DFT results

Within HSE06 hybrid DFT, Mg3Al3N5 [Pc] is found to have a formation energy of -1.15 eV/atom.

iron hafnium selenide (Fe$_2$HfSe$_4$) [C2/m, monoclinic] was studied in r2SCAN+rVV10, where its formation energy equals -0.78 eV/atom.

Within r2SCAN+rVV10, monoclinic CuF2 [P21/c] is found to have a largest atomic moment of 0.74 μB, a magnetisation of 0.00 T and a lead of parallel spins over the best other order of -25.3 meV per magnetic atom. In the lab, it shows an ordered moment of 0.75 μB (monoclinic distorted rutile, for Cu, neutron powder diffraction).

vanadium molybdenum oxide (V$_2$MoO$_8$) [C2/m, monoclinic] was studied in r2SCAN+rVV10, where its magnetic moment equals 0.00 μB/atom.